- In5GaTeSe5 (space group P3m1): HISS calculated widest gap near the Fermi level 1.177 eV, calculated gap between filled and empty levels 1.177 eV
- Ga₂AlN₃ (space group C222₁), neutral gallium-on-aluminum antisite (Ga_{Al}), 48-atom cell: OFR2 calculated widest gap near the Fermi level 2.409 eV, calculated gap between filled and empty levels 2.409 eV; vs experiment: Ga2AlN3 (alloy, P63mc): band gap = 4.09 eV (film, photoluminescence peak)
- scheelite-type BaWO4 (space group I41/a): HSE calculated widest gap near the Fermi level 6.232 eV, calculated gap between filled and empty levels 6.232 eV
- stannite Cu2CdSiTe4 (space group I-42m): r2SCAN0 calculated widest gap near the Fermi level 2.213 eV, calculated gap between filled and empty levels 2.213 eV
- MgZn₂Se₃ (space group I4̄m2), magnesium-site copper (Cu_{Mg}), 11.1% Cu: r2SCAN+rVV10 calculated widest gap near the Fermi level 1.858 eV, calculated gap between filled and empty levels 0.000 eV
- K₂CuP (space group Cmcm), neutral copper monovacancy (V_{Cu}), 32-atom cell: r²SCAN calculated widest gap near the Fermi level 0.888 eV, calculated gap between filled and empty levels 0.128 eV
- ordered In₀.₃₇₅Ga₀.₆₂₅Se₀.₇₅S₀.₂₅ (space group Pm): HSE06+D3(BJ) calculated widest gap near the Fermi level 1.584 eV, calculated gap between filled and empty levels 1.584 eV
- Mg₂V₂O₇ (space group C2/c), magnesium-site gold (Au_{Mg}), 1 in 8: GGA-PBEsol calculated widest gap near the Fermi level 1.331 eV, calculated gap between filled and empty levels 0.334 eV
- CaAl₂SiO₆ (space group Cc), aluminum-site zinc (Zn_{Al}) (4-fold site), 1 in 8: r2SCAN0 calculated widest gap near the Fermi level 4.018 eV, calculated gap between filled and empty levels 3.290 eV, net spin moment of the cell 1 μB, largest spin moment on one atom 0.770 μB
- B₄P₂AsSb (space group P4̄m2), neutral boron-on-phosphorus antisite (B_{P}), 32-atom cell: GFN1-xTB (tight binding) calculated widest gap near the Fermi level 0.995 eV, calculated gap between filled and empty levels 0.000 eV
- B₃As₂Sb (space group I4̄m2), arsenic-site silicon (Si_{As}), 1 in 10: MS2 calculated widest gap near the Fermi level 1.071 eV, calculated gap between filled and empty levels 0.000 eV
- ordered Cd₀.₂₅Zn₀.₇₅Se₀.₅Te₀.₅ (space group Amm2), zinc-site aluminum (Al_{Zn}) (site 1 of 2), 16.7% Al: r2SCAN+SOC calculated widest gap near the Fermi level 0.750 eV, calculated gap between filled and empty levels 0.000 eV
- Cs3SbTe3 (space group R3m), Zn substituting for Sb, 1 in 4: PBE0 calculated widest gap near the Fermi level 1.805 eV, net spin moment of the cell 1 μB, largest spin moment on one atom 0.171 μB
- Bi₂In₃SbTe₉, neutral bismuth monovacancy (V_{Bi}) in a sheet, 30-atom cell: HSE calculated widest gap near the Fermi level 0.386 eV, calculated gap between filled and empty levels 0.000 eV
- Li₃BiO₄ (space group P2/c), oxygen-site fluorine (F_{O}) (6-fold site), 6.25% F: r2SCAN+D3(BJ) calculated widest gap near the Fermi level 1.873 eV, calculated gap between filled and empty levels 0.180 eV
- Ba₂ZnO₃ (space group C2/c): DD-r2SCANH calculated widest gap near the Fermi level 5.509 eV, calculated gap between filled and empty levels 5.509 eV
- ordered Mg₀.₂₅Cd₀.₂₅Zn₀.₅O (space group P2/m): AM05 calculated widest gap near the Fermi level 0.614 eV, calculated gap between filled and empty levels 0.614 eV
- La₂MoO₆ (space group P2₁/c), neutral molybdenum-on-lanthanum antisite (Mo_{La}), 36-atom cell: r2SCAN+rVV10 calculated widest gap near the Fermi level 1.639 eV, calculated gap between filled and empty levels 0.773 eV; vs experiment: undoped La2MoO6 (I-42m): band gap = 3.65 eV (powder, absorption edge from reflection spectrum)
- La₂NiGaO₆ (space group C2/m): HISS calculated widest gap near the Fermi level 1.713 eV, calculated gap between filled and empty levels 1.713 eV, largest spin moment on one atom 0.929 μB
- LiAg₃I₄ (space group I4̄2m), neutral interstitial lithium (Liᵢ), 32-atom cell: r²SCAN calculated widest gap near the Fermi level 2.365 eV, calculated gap between filled and empty levels 0.000 eV
- Al6As5Sb (space group R3), neutral Al vacancy (site 4 of 4), 48-atom cell: HSE calculated widest gap near the Fermi level 1.870 eV, calculated gap between filled and empty levels 0.000 eV
- CaSiN₂ (space group Pna2₁), nitrogen-site germanium (Ge_{N}) (site 2 of 2), 1 in 16: DD-PBE0 (remark: doubtful) calculated widest gap near the Fermi level 1.954 eV; vs experiment: undoped CaSiN2 (orthorhombic, Pbca): optical gap = 4.16 eV (powder, diffuse reflection spectrum)
- Rb2LiLuCl6 (space group Fm-3m), O substituting for Cl, 1 in 24: BEEF-vdW calculated widest gap near the Fermi level 4.527 eV, calculated gap between filled and empty levels 0.821 eV
- ZrSe2Br2 (space group C2/m), S substituting for Br, 1 in 12: HSE06+D3 calculated widest gap near the Fermi level 0.995 eV, calculated gap between filled and empty levels 0.858 eV, net spin moment of the cell 1 μB, largest spin moment on one atom 0.239 μB
- Po2 Rb2 Zn1 (space group Ibam, orthorhombic), B dopant on a Zn site, substituted fraction x = 1/6: GGA-PBEsol (remark: doubtful: the moment doesn't fit the electron count, so bands are partly filled on this k-mesh) calculated widest gap near the Fermi level 1.130 eV, calculated gap between filled and empty levels 0.000 eV
- SrCu₂O₂ (space group I4₁/amd): r²SCAN calculated widest gap near the Fermi level 2.137 eV, calculated gap between filled and empty levels 2.137 eV; vs experiment: band gap = 3.3 eV
- Y₂H₂ClI₃ (space group P3m1), neutral interstitial hydrogen (Hᵢ), 32-atom cell: HSE06+D3 calculated widest gap near the Fermi level 2.396 eV, calculated gap between filled and empty levels 1.139 eV, net spin moment of the cell 1 μB, largest spin moment on one atom 0.207 μB
- AgNCO (space group Cmcm), silver-site copper (Cu_{Ag}), 25% Cu: CAM-B3LYP calculated widest gap near the Fermi level 6.366 eV, calculated gap between filled and empty levels 6.366 eV; vs experiment: undoped AgNCO (Cmcm): optical gap = 4.0 eV (optical)
- CaF₂ (space group Pnma), neutral interstitial fluorine (Fᵢ), 48-atom cell: HSE calculated widest gap near the Fermi level 5.825 eV, calculated gap between filled and empty levels 4.069 eV, net spin moment of the cell 1 μB, largest spin moment on one atom 0.500 μB; vs experiment: undoped CaF2 (Fm-3m): band gap = 11.8 eV (indirect)
- orthorhombic LaGaO₃ (space group Pnma), oxygen-site selenium (Se_{O}) (site 2 of 2), 1 in 24: HISS (remark: doubtful: the cells may differ in a second way, such as a distortion that only some of them made, so their differences needn't come from the stated change) calculated widest gap near the Fermi level 5.089 eV, calculated gap between filled and empty levels 5.089 eV; vs experiment: undoped LaGaO3 (orthorhombic perovskite, Pnma): band gap = 4.4 eV
- CsAgO (space group I4/mmm): DD-RSH-CAM calculated widest gap near the Fermi level 4.251 eV, calculated gap between filled and empty levels 4.251 eV
- Ga₆AlP₆As (space group R3m), gallium-site silicon (Si_{Ga}) (site 3 of 6), 1 in 18: HSE calculated widest gap near the Fermi level 1.831 eV, calculated gap between filled and empty levels 0.000 eV